Calculated properties

Crystal; Symmetry; System; Method; Remark; Maximum zone-center phonon frequency (no LO-TO splitting) [1/cm]; experiment
w-BN; -; +1.5% biaxial strain parallel to (0001), zero out-of-plane strain; PBEsol; without LO-TO splitting; 1099; unstrained BN (hexagonal, AA' stacking, P63/mmc): highest zone-centre phonon 1367 cm⁻¹ (infrared spectroscopy)
PbSiO3; Pm-3m, no. 221; (111) in-plane biaxial strain of -1.6%; PBE; without LO-TO splitting; 573; -
NaH; Fm-3m, no. 225; (001) in-plane biaxial strain of -1%; PBE; without LO-TO splitting; 526; unstrained NaH (Fm-3m): highest zone-centre phonon 500.3 cm⁻¹ (powder, zone-centre TO phonon)
cubic CdS; F-43m, no. 216; P = 4 GPa; PBEsol; without LO-TO splitting; 258; CdS (F-43m): highest zone-centre phonon 246 cm⁻¹ (film, 4.1 nm, 100 K, in situ resonant Raman)
Al3S4; Fd-3m, no. 227; -; PET-MAD-S 1.6 (machine-learned potential); without LO-TO splitting; 406; -
In2Tl; P6/mmm, no. 191; -; MACE-MPA-0 (machine-learned potential); without LO-TO splitting; 86; -
Mg2Pt; Fm-3m, no. 225; -; PBE; without LO-TO splitting; 269; -
MoSSe; -; 2D sheet, both in-plane lattice constants changed by +1%; r2SCAN; without LO-TO splitting; 423; -
PbSe; -; 2D sheet, uniaxially strained in-plane by +1%, normal to a shortest lattice vector, remaining dimensions unchanged; PET-OMat-S (machine-learned potential); without LO-TO splitting; 166; -
AcN; P6_3mc, no. 186; +1.5% biaxial strain parallel to (0001), zero out-of-plane strain; r2SCAN; without LO-TO splitting; 378; -
rock-salt TaC; Fm-3m; -; WC; without LO-TO splitting; 554; -
rocksalt CsI; -; (001) in-plane biaxial strain of +1.5%; PBE+D3(BJ); without LO-TO splitting; 67; unstrained CsI (Pm-3m): highest zone-centre phonon 63.7 cm⁻¹ (give or take 1.7)
elpasolite LaLiCs2Cl6; -; P = 3 GPa; PBE; without LO-TO splitting; 301; -
GeSb2S4; I-4m2, no. 119; -; SevenNet-l3i5 (machine-learned potential); without LO-TO splitting; 217; -
Zn4CuMn3; Cmmm, no. 65; -; PET-OMat-S (machine-learned potential); without LO-TO splitting; 246; -
SbScSe2Te; R3m, no. 160; -; PBE+D3(BJ); without LO-TO splitting; 255; -